Calculated properties

r2SCAN predicts that Sb_Te (5-fold site) in a sheet of SnGeTe2 (1 of 18 replaced) has a substitutional energy of 0.99 eV.

HSE06 predicts that tetragonal TaNbW4Mo10 (#123) has an E_f of -0.08 eV per atom.

HSE06 predicts that orthorhombic BaSr5TiO8 (#71) (distant dopant pair) has a calculated largest eigenvalue gap in the neighborhood of the Fermi level of 4.217 eV, a calculated HOMO-LUMO gap of 4.217 eV and a pair binding energy (negative = bound) of -0.054 eV.

PET-OMat-S (machine-learned potential) gives monoclinic RbVCl6 (#12) (remark: doubtful: it relaxed to a cell whose proportions differ from the given one's by over 8%; without LO-TO splitting) an ω_max(Γ) of 341 1/cm.

r2SCAN predicts that the (100) facet of tetragonal AuIn8 (#139) (slab thickness = 14.7 Å) (remark: doubtful: the cells may differ in a second way, such as a distortion that only some of them made, so their differences needn't come from the stated change) has a surface energy γ of 0.39 J/m^2.

r2SCAN predicts that neutral Pt_In in cubic V6PtIn (#200) (32-atom supercell) has an average DOS within approximately ±0.4 eV of the Fermi level of 1.142 states/eV per atom.

r2SCAN predicts that the (010) facet of orthorhombic Ag3GaAl2 (#59) (slab thickness = 4.4 Å) has a surface energy γ of 1.10 J/m^2.

HSE06 predicts that neutral Al_Cu in cubic AgCuAl6 (#225) (32-site supercell, all Δμ = 0 relative to the elemental phases) (remark: doubtful: it includes the strain energy of another functional's geometry) has a formation enthalpy of 0.10 eV.

SevenNet-l3i5 (machine-learned potential) predicts that Zr2BiO2 (I4/mmm) has an elastic stiffness c44 of 38.25 GPa, a Hill-averaged Poisson ratio of 0.283, a longitudinal sound velocity vl (polycrystalline) of 3.893 km s⁻¹, a polycrystalline shear wave velocity of 2.143 km s⁻¹ and an elastic Debye temperature θD of 276.0 K.

MS-PBEl predicts that UCuPO (P4/nmm) has an average DOS within approximately ±0.2 eV of the Fermi level of 1.145 states/eV per atom, a spin polarisation in the vicinity of the Fermi level of 95.27 % and a max. atomic spin moment ms of 1.974 Bohr magnetons. Experimentally, it has an ordered moment of 2.42 μB (for U, 2 K, neutron powder diffraction).

rev-vdW-DF2 gives the (100) facet of tetragonal LaPdCuSn2 (#129) (slab thickness = 6.7 Å) an average DOS within approximately ±0.2 eV of the Fermi level of 0.798 states/eV per atom.

r2SCAN+SOC predicts that cubic Mg2RhAu (#225) has an average DOS within approximately ±0.4 eV of the Fermi level of 0.376 states/eV per atom.

PBEsol gives triclinic RbLiH2BrCl3 (#1) a polycrystalline shear wave velocity of 1.538 km s⁻¹ and an elastic Debye temperature θD of 178.8 K.

HSE03 gives Ta substituting for Ge (7-fold site) in Pt3Ge2 (Cmcm) (1 in 12) an average DOS within approximately ±0.4 eV of the Fermi level of 0.306 states/eV per atom.

HISS gives the (11-20) surface of HgZn4SeTe4 (R3m) (8.6 Å film) a calculated direct band gap of 2.496 eV.

HSE06 predicts that the (10-10) facet of rhombohedral Sc4PdNi3 (#166) (slab thickness = 3.9 Å) has an electron work function of 2.82 eV.

PET-OMAD-S (machine-learned potential) gives Sn_In in rhombohedral Ca3Pt8In (#160) (1 of 4 replaced) a substitutional energy of 0.19 eV.

PBEsol predicts that triclinic Au2CuAg3In8 (#1) has a volume of 21.3 Å³ per atom.

LDA predicts that the (001) facet of monoclinic CuSbS2 (copper antimony disulfide) (#15) (slab thickness = 5.3 Å) (remark: doubtful: it includes the strain energy of another functional's geometry) has a surface energy γ of 0.27 J/m^2.

sX-LDA predicts that the (010) facet of monoclinic InGa2P2Sb (#8) (slab thickness = 4.1 Å) has a calculated band gap of 2.00 eV.

PBEsol predicts that the (001) surface of Pd8AuIn2 (Immm) (6.0 Å film) has a surface energy γ of 1.65 J/m^2.

AM05 gives Hf substituting for La in LaYZnAl (F-43m) (1 in 8) an average DOS within approximately ±0.4 eV of the Fermi level of 0.758 states/eV per atom.

r2SCAN predicts that neutral V_As (site 1 of 5) in monoclinic Ga2Al3As5 (#8) (30-atom supercell) has an average outward breathing displacement of the defect's nearest neighbours of -0.226 angstrom and a displacement d_max of the most displaced host atom of 0.265 angstrom.

HSE06 gives the (010) facet of monoclinic Rb2CdSbH (#11) (slab thickness = 7.1 Å) a calculated direct band gap of 1.528 eV.

PBEsol predicts that hexagonal Hf2As (#189) has a volume of 18.6 Å³ per atom.

PBEsol predicts that the (100) facet of tetragonal NpOSe (#129) (slab thickness = 5.7 Å) has an average nearest-neighbor distance of 2.407 angstrom, a slab thickness between the outermost nuclei of 4.906 angstrom and a shortest interatomic distance of 2.101 angstrom.

r2SCAN+D3(BJ) gives triclinic Si2Te3S (#1) a Voigt–Reuss–Hill shear modulus of 6.19 GPa, a VRH Young's modulus of 15.95 GPa and a Hill-averaged Poisson ratio of 0.288.

PBEsol gives a (001) film of BaSnBi2 (about 9 Å thick (on the ordered crystal's own axes), with P for the outermost Bi) (remark: doubtful: the cells may differ in a second way, such as a distortion that only some of them made, so their differences needn't come from the stated change) an electron work function of 3.70 eV.

r2SCAN+SOC predicts that the (110) facet of orthorhombic Ag2GeS2Se (#36) (slab thickness = 6.0 Å) (remark: doubtful: it includes the strain energy of another functional's geometry) has a surface energy γ of 0.31 J/m^2.

HSE06 predicts that W substituting for Tc in TcBr3 (Pmmn) (25% W) has an average DOS within approximately ±0.4 eV of the Fermi level of 0.445 states/eV per atom.

OFR2 predicts that orthorhombic IrPdGe2 (#31) has an average DOS within approximately ±0.2 eV of the Fermi level of 0.182 states/eV per atom.

r2SCAN-L predicts that Ca substituting for Y in SrY2O4 (Fd-3m) (1 in 8) (remark: doubtful: it includes the strain energy of another functional's geometry) has a substitutional energy of 3.99 eV.